DFT results

crystal, space group, case, experiment, theory, calculated band gap Eg [eV]
chalcopyrite InCuSe2, #122, -, "band gap 1.01 eV (chalcopyrite, quoted experimental gap-composition relation)", HSE06 hybrid DFT, 0.64
zinc-blende GaP (1 1 0), #216, 9.6 Å thick film, "bulk GaP (zinc blende, F-43m): band gap 2.34 eV (10 K)", PBE0@PBE, 2.23
wurtzite SiGe, -, -, "Si0.5Ge0.5 (alloy, amorphous): optical gap 1.43 eV (film, hydrogenated a-Si,Ge:H, about 50 at.% Ge, magnetron sputtered, Tauc plot)", HSE06 hybrid DFT, 1.02
Ba2SnPbO6, -, "(100) film, about 9 Å thick, with Se for the outermost O", -, HSEsol, 0.63
MgPbSeTe, #160, -, -, DFT-LDA, 0.45
Ba2CdAs2, Cmc21, "(100) surface, 4.6 Å film", -, DFT (PBEsol), 1.04
TiHf4C5 (1 0 0), #12, 4.6 Å thick film, -, DFT (PBEsol), 0.00
LuGaO3, #146, -, -, HSEsol, 4.82
IrAgCo (1 0 0), #44, 5.4 Å thick film, -, DFT (PBE), 0.00
MoWSe4, -, nanosheet, -, GLLB-SC, 2.15
MoWS2Se2, #6, "nanosheet, 2L", "MoWS2Se2 (alloy, P63/mmc): optical gap 1.74 eV (nanostructure, UV-Vis absorbance)", HSE06@PBE, 1.44
AlNaSSe (11-20), #160, 12.6 Å thick film, -, DFT (PBE), 2.01